Task: estimate the r2SCAN result for tetragonal IrLaAsO in P4/nmm.
Answer: average volume per atom 18.2 A^3/atom

Q: What does r2SCAN give for tetragonal Sn2OS in P4/nmm?
A: The hole effective mass in the heaviest direction is 2.39 m₀, the energy separation between the highest and second-highest valence bands at the VBM k-point is 1.29 eV, the smallest splitting between the lowest and next conduction bands near the conduction band minimum is 1.17 eV, the minimum VB1–VB2 splitting over states near the VBM is 0.41 eV and the avg. in-plane mh* from r2SCAN is 0.79 m₀.

Task: estimate the r2SCAN result for tetragonal RhScH2 in P4/mmm.
Answer: formation energy per atom -0.63 eV per atom

Experimentally, PbS (Fm-3m) has a refractive index of 4.29 (at 619.9 nm).
Task: estimate the r²SCAN, of the electrons alone result for orthorhombic PbS in Cmcm.
Answer: birefringence δ 0.662 and refraction index 3.478

Q: What does PBEsol give for LuPd2Au in I-4m2?
A: The mass per unit volume is 14.34 g cm⁻³ and the density of states at the Fermi level is 0.30 per eV per atom.

Q: What does r2SCAN give for Ca2ScAsO6 in P21/c?
A: The calculated band gap Eg is 4.20 eV.

Q: What does LDA give for tetragonal Ba4TlS5 in I4/m?
A: The inverse absorption coefficient α⁻¹ at 30.4 nm from time-dependent density functional theory is 62.2 nm, the inverse absorption coefficient α⁻¹ at 58.4 nm from time-dependent density functional theory is 8.4 nm, the 30.4 nm reflectivity calculated with time-dependent DFT is 0.39 %, the 58.4 nm reflectivity calculated with time-dependent DFT is 9.0 % and the absorption length ratio L_abs(30.4 nm)/L_abs(58.4 nm) is 7.4.

Task: estimate the r2SCAN result for CaTcH8 in I4mm.
Answer: average volume per atom 8.7 A^3/atom

Q: What does r2SCAN give for Na3AlF6 in R3?
A: The ε∞ is 1.82.

In experiments on NiTi (phase not stated), the linear thermal expansion coefficient is 6.6 10⁻⁶/K (martensite phase).
Q: What does PBEsol, fully quasi-harmonic give for base-centered orthorhombic (BCO) NiTi?
A: The PBEsol orientation-averaged coefficient of linear thermal expansion α at 300 K in the full quasiharmonic approximation is 10.6 10⁻⁶/K.

Q: What does r2SCAN give for monoclinic Ga2CaSiO6 in P21/c?
A: The mass per unit volume is 4.51 g cm⁻³, the ΔE vs. competing phases is 25 meV/atom and the atomisation energy per atom is 5.62 eV per atom.

Task: estimate the HSE06 result for Hg4(OH)Cl3 in Pm.
Answer: calculated Eg (direct) 3.50 eV

Experimentally, NaAuSn (Pnma) has a volume of 22.83 Å³/atom (diffraction).
Q: What does a learned potential, at 300 K with vibrations, on a structure that the potential relaxed and DFT didn't give for NaAuSn in Pnma?
A: The V(300 K) from an ML potential including phonons is 22.90 A^3/atom.

Q: What does the Bethe-Salpeter equation (on r²SCAN's bands) give for tetragonal TlRbCl2 in P4/mmm?
A: The BSE binding energy of the lowest singlet exciton is 0.252 eV and the energy of the first bright exciton relative to the lowest singlet exciton is 0.000 meV.

Task: estimate the r2SCAN result for Na2Al2O(BO3)2 in P312.
Answer: calculated band gap Eg 5.02 eV

Q: What does r²SCAN, from the optical spectrum give for tetragonal NaSb in P4/mmm?
A: The intraband plasma energy ħω_p is 7.59 eV.